Calculated properties

a learned potential, at 300 K with vibrations, on a structure that the potential relaxed and DFT didn't gives praseodymium nitride (PrN₂) (I4/mmm) a mean atomic volume at T = 300 K from a machine-learned force field with lattice vibrations of 13.35 Å³/atom. a learned potential, at 300 K with vibrations, on a structure that the potential relaxed and DFT didn't predicts that ReIrSi2 (P21) has a mean atomic volume at T = 300 K from a machine-learned force field with lattice vibrations of 13.61 Å³/atom. a learned potential, at 300 K with vibrations, on a structure that the potential relaxed and DFT didn't predicts that the Mo-Ga-Al compound MoGa₂Al₃ (P6₃22) has a mean atomic volume at T = 300 K from a machine-learned force field with lattice vibrations of 15.54 Å³/atom. a learned potential, at 300 K with vibrations, on a structure that the potential relaxed and DFT didn't predicts that CaIr₂SiP (I4mm) has a mean atomic volume at T = 300 K from a machine-learned force field with lattice vibrations of 16.08 Å³/atom. a learned potential, at 300 K with vibrations, on a structure that the potential relaxed and DFT didn't predicts that layered LiFeO₂ (R-3m) has a mean atomic volume at T = 300 K from a machine-learned force field with lattice vibrations of 9.12 Å³/atom. a learned potential, at 300 K with vibrations, on a structure that the potential relaxed and DFT didn't predicts that the Li-In compound Li₃In (Fm-3m) has a mean atomic volume at T = 300 K from a machine-learned force field with lattice vibrations of 18.64 Å³/atom. a learned potential, at 300 K with vibrations, on a structure that the potential relaxed and DFT didn't predicts that garnet-type Na₃Li₃Cr₂F₁₂ has a mean atomic volume at T = 300 K from a machine-learned force field with lattice vibrations of 11.76 Å³/atom. Experimentally, it has a volume of 11.71 Å³/atom (diffraction). a learned potential, at 300 K with vibrations, on a structure that the potential relaxed and DFT didn't predicts that the La-Ce-Ru-Al compound La₃Ce₂Ru₃Al₂ (I2₁3) has a mean atomic volume at T = 300 K from a machine-learned force field with lattice vibrations of 24.03 Å³/atom. a learned potential, at 300 K with vibrations, on a structure that the potential relaxed and DFT didn't predicts that cobalt germanide (Co₃Ge₇) (Im-3m) has a mean atomic volume at T = 300 K from a machine-learned force field with lattice vibrations of 14.63 Å³/atom. a learned potential, at 300 K with vibrations, on a structure that the potential relaxed and DFT didn't predicts that the Pr-Rh-Tl-Pb compound PrRhTl₄Pb (P4/mmm) has a mean atomic volume at T = 300 K from a machine-learned force field with lattice vibrations of 24.89 Å³/atom. a learned potential, at 300 K with vibrations, on a structure that the potential relaxed and DFT didn't gives CaAgSn (Pnma) a mean atomic volume at T = 300 K from a machine-learned force field with lattice vibrations of 24.38 Å³/atom. a learned potential, at 300 K with vibrations, on a structure that the potential relaxed and DFT didn't predicts that Li7Cr2O6F3 (C2/m) has a mean atomic volume at T = 300 K from a machine-learned force field with lattice vibrations of 8.38 Å³/atom. a learned potential, at 300 K with vibrations, on a structure that the potential relaxed and DFT didn't predicts that MoFe2B2 (Pmc21) has a mean atomic volume at T = 300 K from a machine-learned force field with lattice vibrations of 9.69 Å³/atom. a learned potential, at 300 K with vibrations, on a structure that the potential relaxed and DFT didn't gives praseodymium nickel arsenide (PrNi₅As₃) (Cmcm) a mean atomic volume at T = 300 K from a machine-learned force field with lattice vibrations of 14.69 Å³/atom. a learned potential, at 300 K with vibrations, on a structure that the potential relaxed and DFT didn't gives the Na-Tm-Hg-Tl compound NaTmHg₄Tl₂ (Amm2) a mean atomic volume at T = 300 K from a machine-learned force field with lattice vibrations of 23.78 Å³/atom. a learned potential, at 300 K with vibrations, on a structure that the potential relaxed and DFT didn't gives Ba4SrRh6Sb6 (Im-3m) a mean atomic volume at T = 300 K from a machine-learned force field with lattice vibrations of 24.83 Å³/atom. a learned potential, at 300 K with vibrations, on a structure that the potential relaxed and DFT didn't gives Na2TbTlPb4 (P4/mmm) a mean atomic volume at T = 300 K from a machine-learned force field with lattice vibrations of 27.53 Å³/atom. a learned potential, at 300 K with vibrations, on a structure that the potential relaxed and DFT didn't gives Zr₃Nb₂Si₃C (P6₃/mcm) a mean atomic volume at T = 300 K from a machine-learned force field with lattice vibrations of 15.91 Å³/atom. a learned potential, at 300 K with vibrations, on a structure that the potential relaxed and DFT didn't predicts that terbium nickel phosphide (TbNi₂P₂) (I4/mmm) has a mean atomic volume at T = 300 K from a machine-learned force field with lattice vibrations of 14.06 Å³/atom. As measured, it has a volume of 14.01 Å³/atom (diffraction). a learned potential, at 300 K with vibrations, on a structure that the potential relaxed and DFT didn't gives calcium tin nitride (CaSnN₂) (Pna2₁) a mean atomic volume at T = 300 K from a machine-learned force field with lattice vibrations of 16.41 Å³/atom. a learned potential, at 300 K with vibrations, on a structure that the potential relaxed and DFT didn't predicts that NaLa3O4 (Pm-3m) has a mean atomic volume at T = 300 K from a machine-learned force field with lattice vibrations of 16.14 Å³/atom. a learned potential, at 300 K with vibrations, on a structure that the potential relaxed and DFT didn't predicts that strontium tantalum nitride (SrTaN₂) (R-3m) has a mean atomic volume at T = 300 K from a machine-learned force field with lattice vibrations of 13.20 Å³/atom. a learned potential, at 300 K with vibrations, on a structure that the potential relaxed and DFT didn't gives Na3TbCd2Pb2 (Fmm2) a mean atomic volume at T = 300 K from a machine-learned force field with lattice vibrations of 26.25 Å³/atom. a learned potential, at 300 K with vibrations, on a structure that the potential relaxed and DFT didn't gives the Tb-Sc-Ni compound TbScNi₂ (Fm-3m) a mean atomic volume at T = 300 K from a machine-learned force field with lattice vibrations of 17.56 Å³/atom. a learned potential, at 300 K with vibrations, on a structure that the potential relaxed and DFT didn't predicts that titanium tungsten gallium hydride (Ti₃W₂Ga₃H) (P6₃/mcm) has a mean atomic volume at T = 300 K from a machine-learned force field with lattice vibrations of 14.43 Å³/atom. a learned potential, at 300 K with vibrations, on a structure that the potential relaxed and DFT didn't predicts that the Ba-La-Ru compound BaLa₁₂Ru₄ (Im-3) has a mean atomic volume at T = 300 K from a machine-learned force field with lattice vibrations of 35.06 Å³/atom. a learned potential, at 300 K with vibrations, on a structure that the potential relaxed and DFT didn't predicts that K3AgMg4F12 (Im-3m) has a mean atomic volume at T = 300 K from a machine-learned force field with lattice vibrations of 12.54 Å³/atom. a learned potential, at 300 K with vibrations, on a structure that the potential relaxed and DFT didn't gives the Mo-Ag-Zn compound MoAg₄Zn₅ (P4/mmm) a mean atomic volume at T = 300 K from a machine-learned force field with lattice vibrations of 15.49 Å³/atom. a learned potential, at 300 K with vibrations, on a structure that the potential relaxed and DFT didn't gives the Na-Ho-In compound NaHoIn₆ (P4/mmm) a mean atomic volume at T = 300 K from a machine-learned force field with lattice vibrations of 24.54 Å³/atom. a learned potential, at 300 K with vibrations, on a structure that the potential relaxed and DFT didn't gives the La-Hg-Cd-Zn compound La₂Hg₆Cd₈Zn₃ (R-3m) a mean atomic volume at T = 300 K from a machine-learned force field with lattice vibrations of 21.50 Å³/atom. a learned potential, at 300 K with vibrations, on a structure that the potential relaxed and DFT didn't predicts that Sc3Mo2Sn3Si (P63/mcm) has a mean atomic volume at T = 300 K from a machine-learned force field with lattice vibrations of 18.94 Å³/atom. a learned potential, at 300 K with vibrations, on a structure that the potential relaxed and DFT didn't predicts that Ni4BeB4 (P-4m2) has a mean atomic volume at T = 300 K from a machine-learned force field with lattice vibrations of 8.16 Å³/atom.